Computed values

[LAK] Al6Se5S, 2D sheet: valence band maximum below the vacuum level = 6.28 eV
[PBEsol] YScIn2N4 (space group Pmmm, no. 47), +3% [001] uniaxial strain: maximum first-shell bond length around nitrogen = 2.426 angstrom, average transverse strain = -0.638 %
[HSE06@PBE] Ga5AlN6 (space group P3m1, no. 156): theoretical E_gap = 3.47 eV
[PBE] SnSi3O8 (space group P3) (remark: doubtful): mh* (harmonic average over directions) = 2.427 m₀
[PBE] PbGeO2 (space group Cmc21): heat of formation = -1.08 eV atom⁻¹
[PBE] CdRh2O4 (space group Fd-3m), on the lattice of ZnRh2O4: electron band mass = 0.51 m₀
[PBEsol] CeAlSn (space group I4_1md, no. 109), (001)-plane biaxial strain: -2.4%: strain component in the direction normal to (001) = 2.048 %
[PET-MAD-S 1.6 (machine-learned potential)] W4MoN5 (space group P-6m2, no. 187): elastic constant C44 = 83.78 GPa
[PBE+U] Gd3RuRh4 (space group Cmcm, no. 63): lattice parameter along the a axis = 9.199 angstrom, lattice constant b = 7.079 angstrom, unit cell dimension c = 9.453 angstrom
[B3LYP] Ba3WS6 (space group Fm-3m, no. 225), 3 GPa: theoretical E_gap = 1.07 eV
[PBE+D3(BJ)] Ga2TeSe (space group P-6m2), -3% biaxial strain in the (0001) plane: theoretical minimum vertical band gap = 0.627 eV; vs measured: GaTe0.5Se0.5 (alloy, monoclinic, C2/m): band gap 1.8 eV (nanostructure, photoluminescence)
[PBEsol] PdPt2 (space group P-3m1, no. 164) (remark: doubtful): density of electronic states g(E) within roughly 0.2 eV on either side of the Fermi level = 1.794 states/eV per atom
[PBEsol] γ-TaNO, +1.6% [001] uniaxial strain: strain energy per atom = 2.943 meV per atom, tension-positive uniaxial stress = 4.556 GPa
[PBE+D3(BJ)] TeSe (space group P3_221, no. 154), (0001)-plane biaxial strain: +0.8%: V/N = 28.2 Å³ per atom
[RPBE] PbAl2HfO6 (space group P4/mmm): electron band mass = 0.51 m₀
[LDA] B20 RuGe: V/N = 13.8 Å³ per atom
[PBE] GeSi3 (space group P3m1), +1.6% uniaxial strain along [0001]: strain energy per atom = 3.032 meV per atom, tension-positive uniaxial stress = 2.841 GPa
[r²SCAN+rVV10] NbTiS4 (space group P-6m2, no. 187): density of electronic states g(E) within roughly 0.2 eV on either side of the Fermi level = 0.481 states/eV per atom
[PBEsol] PbHg2Zn2S5 (space group Imm2), on the lattice of CdHg2Zn2S5: mh* (harmonic average over directions) = 5.162 m₀
[PBEsol] WSiC2 (space group Cm), +0.5% uniaxial strain along [100] (remark: doubtful: the average over energy may be far from the value at the Fermi level itself, and can even change the other way): density of electronic states g(E) within roughly 0.4 eV on either side of the Fermi level = 0.342 states/eV per atom
[PBEsol] MnCoNi6 (space group Pmm2, no. 25), +2% [010] uniaxial strain, lateral dimensions fixed: net spin moment = 1.06 μ_B/atom
[rev-vdW-DF2] Al3PAsSb (space group Imm2, no. 44): mh* (harmonic average over directions) = 0.239 m₀
[PET-MAD-S 1.6 (machine-learned potential)] NbHf3O8 (space group C222, no. 21): V/N = 13.9 Å³ per atom
[LDA] ZrCo6Ge3Si3 (space group P-6m2, no. 187): V/N = 11.9 Å³ per atom
[HSE06@PBE] Ga5AlPAs5 (space group P3m1, no. 156), +1% [1-100] uniaxial strain: theoretical minimum vertical band gap = 1.126 eV
[LDA] Sc2YAlO6 (space group R3): electron band mass = 3.72 m₀
[PBEsol] La2ScAlO6 (space group I4/m): heat of formation = -3.52 eV atom⁻¹
[PBEsol] Pb2ZrSnO6 (space group I4/m): lattice parameter along the a axis = 5.748 angstrom, unit cell dimension c = 8.293 angstrom, crystal density = 8.730 g/cm^3, ⟨dNN⟩ = 2.179 angstrom, d_min(O–first shell) = 2.064 angstrom, maximum first-shell bond length around oxygen = 2.084 angstrom
[PET-OMat-S (machine-learned potential)] InBSb2 (space group P3m1): minimum optical phonon frequency ω_min at the Γ point (imaginary modes negative) = 21.66 1/cm
[PBEsol] AlBN2 (space group P3m1), -1.2% uniaxial strain along [0001] (remark: without LO-TO splitting): top zone-centre optical mode = 1042 1/cm
[PBE] MoTa2VO8 (space group Cm), -0.5% biaxial strain in the (001) plane: net spin moment = 0.25 μ_B/atom
[SCAN] FePd (space group Pm-3m, no. 221) (remark: not the ground state): density of electronic states g(E) within roughly 0.2 eV on either side of the Fermi level = 1.044 states/eV per atom, mean magnitude of the group velocity on the Fermi surface = 3.600 10⁵ m/s, DOS spin polarization near EF = -70.94 %, max. atomic spin moment ms = 3.297 Bohr magnetons; vs measured: FePd (P4/mmm): ordered moment 2.9 μB (for Fe, neutron diffraction)